DFT results

[GGA-PBEsol] CrCuSeTe in P3m1, -1.6% uniaxial strain along [0001]: average DOS within approximately ±0.2 eV of the Fermi level = 0.262 states/eV per atom, mean Fermi speed = 3.551 10⁵ m/s, spin polarisation in the vicinity of the Fermi level = 64.26 %, largest on-site spin moment = 2.927 μ_B, strain energy per atom = 1.013 meV atom⁻¹
[GGA-PBEsol] Ta₂PbSi (tantalum lead silicide) in Pmn2₁, #31: average DOS within approximately ±0.2 eV of the Fermi level = 0.533 states/eV per atom
[vdW-DF] chalcopyrite MgSnAs₂: incompressibility = 39 GPa
[GGA-PBE] Ga₂AlAs₃ (gallium aluminum arsenide) in P3m1, #156, -1.6% (10-10) biaxial strain: atomic volume = 23.3 A^3/atom
[r2SCAN meta-GGA] Hf₃TaS₃Se₅, isolated sheet, biaxial strain ε_∥ = +0.5%: work function = 5.06 eV
[AM05] NaCl-type potassium hydride: calculated minimum direct band gap = 3.377 eV
[LDA (VWN)] SrSnBi₂ intermetallic in I4/mmm, #139, ε_[110] = +1.6%, uniaxial: average DOS within approximately ±0.2 eV of the Fermi level = 0.595 states/eV per atom
[r2SCAN meta-GGA] MnTaO2S2 in Pm, at 8 GPa: average DOS within approximately ±0.2 eV of the Fermi level = 0.146 states/eV per atom, spin polarisation in the vicinity of the Fermi level = 77.90 %, largest on-site spin moment = 3.829 μ_B
[r2SCAN meta-GGA] BaSrTi2O6 in Pmm2: maximum distance from O to its first-shell neighbors = 2.090 angstrom
[GGA-PBEsol] Y₂MnAlO₆ (yttrium manganese aluminum oxide) in R-3, #148 (remark: doubtful: it includes the strain energy of another functional's geometry): formation energy from the elements = -3.00 eV per atom
[rigid-ion Morse (force field)] ordered Sn₀.₅Ge₀.₂₅Si₀.₂₅O₂ in Imm2, #44, -1.2% (001) biaxial strain: strain energy per atom = 4.209 meV atom⁻¹, average in-plane normal stress (+ tensile, − compressive) = -5.487 GPa
[GGA-PBEsol] ordered Hf₀.₅Ti₀.₅WMo in Imm2, #44, -2% (001) biaxial strain: average DOS within approximately ±0.2 eV of the Fermi level = 0.489 states/eV per atom, strain energy per atom = 14.21 meV atom⁻¹, average in-plane normal stress (+ tensile, − compressive) = -6.346 GPa
[PBE+D3(BJ)] Sn2S2SeTe in P3m1, +0.75% biaxial strain in the (0001) plane: relative change in the (0001) interplanar spacing = -0.640 %
[GGA-PBEsol] TiSn₃O₈ (titanium tin oxide) in I-42m, #121: wavenumber of the lowest-lying optical phonon at the Brillouin zone centre (negative if imaginary) = -104.9 cm^-1, mean high-frequency relative permittivity = 5.720
[DFT-LDA] TaReS₂Se₂ in R3m, #160 (remark: doubtful: it includes the strain energy of another functional's geometry): formation energy from the elements = -0.72 eV per atom
[WC] MoFeAl₆ intermetallic in C2/m, #12, +2.4% (100) biaxial strain: calculated band gap = 0.00 eV
[PET-MAD-S 1.6 (machine-learned potential)] InGaPAs in Pmm2: atomic volume = 24.2 A^3/atom
[r2SCAN+rVV10] ordered MoSe₀.₅Te₁.₅ in P3m1, #156: formation energy from the elements = -0.40 eV per atom
[PBE+D4] Cd3HgS4 in Pm: calculated band gap = 0.65 eV
[DFT-LDA] C15 TiCo₂ in Fd-3m, #227: density of states at the Fermi level = 1.428 states/eV per atom
[CHGNet 0.3.0 (machine-learned potential)] cubic perovskite strontium tin oxide: atomic volume = 13.9 A^3/atom [experiment: SrSnO3 (Pnma): volume 13.07 Å³/atom (diffraction)]
[GGA-PBEsol] Sn₃PbS₂Se₂, isolated sheet, biaxial strain ε_∥ = +1.5%: calculated band gap = 1.16 eV
[GGA-PBE] SnSeTe, isolated sheet: nearest-neighbor distance averaged over all atoms = 2.839 angstrom, vertical height h between the lowest and highest atoms = 3.409 angstrom, unit-cell parameter a = 3.989 angstrom, average Sn-site bond length (6 nearest neighbors) = 2.867 angstrom
[PET-OMat-S (machine-learned potential)] SrMnSbF in P4/nmm, #129, ε_[001] = +1.5%, uniaxial (remark: doubtful: it relaxed to a cell whose proportions differ from the given one's by over 8%): strain energy per atom = 0.606 meV atom⁻¹, uniaxial normal stress (compression negative) = 0.216 GPa
[r2SCAN+rVV10] ordered InTe₀.₅Se₀.₅ in R3m, #160: atomic volume = 32.6 A^3/atom
[r2SCAN meta-GGA] ordered PdNi₃Ge₃.₅Si₀.₅ in Pm, #6: atomic volume = 13.8 A^3/atom
[PBE+D3(BJ)] SbVSe₄ in P-6m2, #187, +1% (0001) biaxial strain: unit-cell parameter a = 3.499 angstrom, c lattice constant = 12.75 angstrom, density = 6.002 g/cm3, nearest-neighbor distance averaged over all atoms = 2.662 angstrom, d_min(Se–first shell) = 2.541 angstrom, maximum distance from Se to its first-shell neighbors = 2.782 angstrom
[MACE-MPA-0 (machine-learned potential)] Ni₂GeTi in Pmmn, #59 (remark: without LO-TO splitting): highest-frequency Γ mode without LO–TO splitting = 272 cm^-1
[PET-OMAD-S (machine-learned potential)] IrCu₂Al₆ intermetallic in P2/m, #10: atomic volume = 16.2 A^3/atom
[PET-OMat-S (machine-learned potential)] PdPt3 in Pm-3m: incompressibility = 225 GPa
[GGA-PBE] Fe₄Pd intermetallic in R-3m, #166: net magnetic moment μ = 2.24 μB/atom
[EDIP (force field)] 4H-carborundum, +1.2% (0001) biaxial strain: atomic volume = 10.6 A^3/atom [experiment: unstrained SiC (R3m): volume 10.35 Å³/atom (diffraction)]